First-principles data

Formula  Space group  Case  Theory  Remark  Result  observed
monoclinic La3YO6  C2/m  start: r²SCAN  GW (G₀W₀@r2SCAN)  -  computed band gap 5.76 eV  -
monoclinic CaZnSn2  P2_1  -  DFT-r2SCAN  -  magnetic moment 0.00 μB per atom  -
tetragonal TaNb2(103) surface  I4/mmm  -  DFT-r2SCAN  -  surface energy 2.32 J/m²  -
monoclinic Sn2WO7  P2_1/c  -  r2SCAN+rVV10  -  formation energy -2.07 eV per atom  -
trigonal Sr4Mg3Zn5P8(11-20) surface  P3m1  -  DFT-r2SCAN  -  surface energy 0.99 J/m²  -
orthorhombic ZrMoN2(212) surface  Pnma  -  DFT-r2SCAN  -  surface energy 2.18 J/m²  -
Zr3TiMnRuO  F-43m  -  DFT-r2SCAN  -  shear modulus 79 GPa; Young's modulus 202 GPa  -
K14AgBiO4(PO4)4  P1  -  DFT-r2SCAN  -  magnetic moment 0.00 μB per atom  -
rhombohedral NaHF2  R-3m  -  GW (G₀W₀@HSE06)  -  computed band gap 13.12 eV  -
monoclinic SrAcFe3O7  P2_1  -  DFT-r2SCAN  -  density 5.48 g/cm³; energy above competing phases 26 meV/atom; cohesive energy 5.67 eV/atom  -
monoclinic MnSi2  C2/m  -  DFT-r2SCAN  -  magnetic moment 0.00 μB per atom  -
marcasite-type NiSe2  Pnnm  double counting: fixed, bands: r2scan, kelvin: 600  r2SCAN+DMFT at 600 K with a fixed double counting, paramagnetic  -  paramagnet's gap by DMFT 0.0 eV; paramagnet's largest lasting local moment along one axis by DMFT 0.43 μB; largest instantaneous local moment along one axis by DMFT 1.12 μB  -
triclinic Li2NiP4O12  P-1  -  DFT-HSE06  -  formation energy -2.28 eV per atom  -
orthorhombic TlFeTe2  Fdd2  -  r2SCAN+rVV10  -  density 6.94 g/cm³; energy above competing phases 19 meV/atom; cohesive energy 3.25 eV/atom  -
wurtzite BeO(21-30) surface  -  -  r2SCAN+rVV10  -  surface energy 1.85 J/m²  -
orthorhombic PbSi6  Cmcm  -  DFT-r2SCAN  -  formation energy 0.25 eV per atom  -
rhombohedral YMg3N3  R-3m  -  DFT-r2SCAN  -  density 3.68 g/cm³; energy above competing phases 48 meV/atom; cohesive energy 4.54 eV/atom  -
tetragonal Fe2PtH  I4mm  -  DFT-r2SCAN  -  shear modulus 57 GPa; Young's modulus 155 GPa  -
MgMnTe2  P3m1  -  r2SCAN+rVV10  -  magnetic moment 0.00 μB per atom  -
tetragonal Ba4Sb2S  I-42d  -  r2SCAN+rVV10  -  formation energy -1.61 eV per atom  -
GeMoO4  Cc  -  DFT-r2SCAN  -  volume 10.2 Å³ per atom  -
orthorhombic AcFe5P3  Cmcm  double counting: fixed, bands: r2scan, kelvin: 600  r2SCAN+DMFT at 600 K with a fixed double counting, paramagnetic  -  paramagnet's gap by DMFT 0.0 eV; paramagnet's largest lasting local moment along one axis by DMFT 1.02 μB; largest instantaneous local moment along one axis by DMFT 1.98 μB  -
triclinic Fe9(OH)27·5H2O  P1  -  r2SCAN+U  -  volume 8.1 Å³ per atom  -
monoclinic CoSn2O2F3  P2_1/c  -  r2SCAN+U+rVV10  -  computed band gap 2.17 eV  -
V2NiH6  I4/mmm  -  DFT-PBEsol  -  shear modulus 56 GPa; Young's modulus 153 GPa  -
monoclinic CuTaF8  P2/c  -  r2SCAN+rVV10  the magnetic order is undecided  largest atomic moment 1.21 μB; magnetisation 0.18 T; lead of parallel spins over the best other order 0.0 meV per magnetic atom  -
Heusler Co2FeIn  Fm-3m  (331) surface  DFT-r2SCAN  -  surface energy 1.80 J/m²  -
L12 Ni3Pd  -  -  DFT-r2SCAN  -  largest atomic moment 0.88 μB; magnetisation 0.67 T; size of the spin polarisation at Fermi level 78 %; lead of parallel spins over the best other order 88.7 meV per magnetic atom  Ni0.75Pd0.25 (alloy, Fm-3m): saturation moment per atom = 0.59 μB
tetragonal La2CoZn4  P4/nmm  -  DFT-r2SCAN  -  density 7.27 g/cm³; energy above competing phases 119 meV/atom; cohesive energy 2.86 eV/atom; states at Fermi level 0.44 per eV per atom  -
trigonal CaCo3Cu5  P3m1  -  DFT-r2SCAN  -  density 7.37 g/cm³; energy above competing phases 38 meV/atom; cohesive energy 4.01 eV/atom; states at Fermi level 0.48 per eV per atom  -
tetragonal Ta2MoC2  P4mm  -  DFT-r2SCAN  -  volume 12.2 Å³ per atom  -
trigonal ZrTi3Mn6Si2  P3m1  -  DFT-r2SCAN  the magnetic order is undecided  largest atomic moment 2.53 μB; magnetisation 0.16 T; size of the spin polarisation at Fermi level 18 %  -